Computed values

Q: What does HSE06 give for Tl4BaSnTe4 (space group R-3m)?
A: The computed least direct gap is 1.07 eV.

Task: estimate the r²SCAN result for Fe2Ga5 (space group I4/mmm).
Answer: density 6.94 g/cm³, energy above competing phases 202 meV/atom, cohesive energy 3.26 eV/atom and states at Fermi level 0.41 per eV per atom

Task: estimate the PBE result for Be4OF6 (space group R3).
Answer: volume 9.7 Å³ per atom

Task: estimate the PBEsol result for Ti2Fe3BiSb (space group Fd-3m).
Answer: density 9.20 g/cm³ and states at Fermi level 0.47 per eV per atom

Task: estimate the r2SCAN+rVV10 result for KCrO2 (space group P6_3/mmc).
Answer: magnetic moment 0.00 μB per atom

Task: estimate the r2SCAN+rVV10 result for CuBS2 (space group I-42d).
Answer: density 4.12 g/cm³, energy above competing phases -23 meV/atom and cohesive energy 4.61 eV/atom

Q: What does HSE06 give for double perovskite Ba2CdWO6?
A: The volume is 14.6 Å³ per atom.

Task: estimate the r2SCANh result for LaBiO2Cl2 (space group P4/nmm).
Answer: computed least direct gap 4.34 eV, density 6.50 g/cm³ and energy above competing phases 37 meV/atom

Q: What does HSEsol give for Li2HgBr4 (space group I-4)?
A: The formation energy is -1.20 eV per atom.

Q: What does r²SCAN give for Zr3Co4Sn (space group R-3m)?
A: The volume is 16.0 Å³ per atom.

Task: estimate the HSE06 result for KScTe2 (space group R-3m).
Answer: computed least direct gap 2.24 eV

Q: What does r²SCAN give for Nb4Os2B3 (space group Pmma)?
A: The formation energy is -0.53 eV per atom.

Q: What does r2SCAN+D4 give for (P3N3Br2Cl4)(Br2) (space group P1)?
A: The magnetic moment is 0.00 μB per atom.

Q: What does r²SCAN give for Al2Ti2O7 (space group C2/m)?
A: The density is 3.76 g/cm³, the energy above competing phases is 56 meV/atom and the cohesive energy is 6.57 eV/atom.

Task: estimate the r2SCAN+D4 result for HfNbI5 (space group P-1).
Answer: magnetic moment 0.00 μB per atom

Q: What does r²SCAN give for NaSb3F10 (space group P6_3)?
A: The volume is 16.0 Å³ per atom.
When NaSb3F10 (P63) is measured, the volume is 16.14 Å³/atom (diffraction).

Q: What does r²SCAN give for YZrBi (space group I4/mmm)?
A: The shear modulus is 39.6 GPa and the Young's modulus is 101 GPa.

Q: What does r²SCAN give for Fe3RuSi4 (space group P4/mmm)?
A: The volume is 10.8 Å³ per atom.

Task: estimate the r2SCAN+rVV10 result for Li2PdI6 (space group P-31m).
Answer: volume 32.3 Å³ per atom

Task: estimate the r²SCAN result for MnFe2Ir2Pt (space group C2/m).
Answer: volume 13.9 Å³ per atom

Task: estimate the r²SCAN result for SrLu2BeO5 (space group I4/mcm).
Answer: magnetic moment 0.00 μB per atom

Q: What does r2SCAN+rVV10 give for Sc5SbS5Cl8 (space group Pm)?
A: The density is 2.49 g/cm³, the energy above competing phases is 82 meV/atom and the cohesive energy is 4.67 eV/atom.

Task: estimate the HSE06 result for Na3VS4 (space group P-42_1c).
Answer: computed band gap 1.99 eV

Task: estimate the r²SCAN result for CsAgF5 (space group Cmmm).
Answer: density 4.43 g/cm³, energy above competing phases 32 meV/atom, cohesive energy 2.80 eV/atom and states at Fermi level 0.08 per eV per atom